## SrCaSi4 (I-4m2, tetragonal)
LDA results
electronic density of states near the Fermi level (within about 0.2 eV): 0.276 states/eV per atom

## W3VS6Se2 (Imm2)
r2SCAN+D3(BJ) results
electronic density of states near the Fermi level (within about 0.4 eV): 0.295 states/eV per atom

## D03 triiron aluminide, gold substituting for iron (next to 8 Fe), site fraction 1/24
PBEsol results
electronic density of states near the Fermi level (within about 0.4 eV): 0.999 states/eV per atom
spin polarization ratio near the Fermi energy: -26.59 %
largest single-site spin moment (m_max): 2.392 Bohr magnetons

## NiBiO4 (110) surface (I4_1md, tetragonal), t_film = 7.1 Å
r2SCAN results
largest single-site spin moment (m_max): 0.975 Bohr magnetons

## Sr4Zn3Ge (Pmm2, orthorhombic), neutral zinc self-interstitial, 32-atom simulation cell, with respect to the elemental phases
SOGGA11 results
remark: doubtful: it includes the strain energy of another functional's geometry
E_f: 1.0 eV

## CsHg2TlTeSe3 (P1)
PBEsol results
atomic volume: 35 Å³ per atom

## NiAgZn4, thin film exposing the (100) face, t_film ≈ 13 Å, surface ∥ parent {001}_tet
r2SCAN-L results
electronic density of states near the Fermi level (within about 0.2 eV): 0.307 states/eV per atom

## HfTe (P4/nmm, tetragonal), two-dimensional (2D) nanosheet, layer number N = 1
MS0 results
electronic density of states near the Fermi level (within about 0.2 eV): 0.750 states/eV per atom

## VSn3S8 (R-3m, rhombohedral), neutral copper at an interstitial site, 24-atom simulation cell, with respect to the elemental phases
PBEsol results
E_f: -1.2 eV

## CsK4H5 (C2/m, monoclinic)
PBEsol results
electron effective mass: 0.56 m0

## BaVNiAs2 (I-4m2, tetragonal)
PBEsol+DMFT results
largest lasting magnetic moment of any d shell in the paramagnetic regime: 1.062 Bohr magnetons
maximum equal-time d-shell moment: 2.147 Bohr magnetons

## Ag2CuSbTe4 (100) surface (I-42m, tetragonal), t_film = 9.3 Å
PBEsol results
surface formation energy: 0.4 J m⁻²

## Zr4MoGa3 (I4/mcm)
MACE-MPA-0 (machine-learned potential) results
heat of formation: -0.5 eV atom⁻¹

## BiSeBr (bismuth selenobromide) (P3m1, trigonal), two-dimensional (2D) nanosheet, layer count 2
rVV10 results
theoretical VBM–CBM gap: 1.1 eV
expt.: bulk BiSeBr (Pnma): band gap 1.5 eV (experimental value quoted from Springer Materials)

## L21 ScCu2Ga
PBEsol results
atomic volume: 14 Å³ per atom
expt.: volume 14.59 Å³/atom (diffraction)

## Ga2S2Se (I41md), Sn substituting for Ga, 1 in 12
r2SCAN results
cell parameter a: 6.933 Å
cell length c: 10.61 Å
mean dopant–neighbour distance over the 4 closest atoms: 2.624 Å
relative change in mean atomic volume: 2.075 %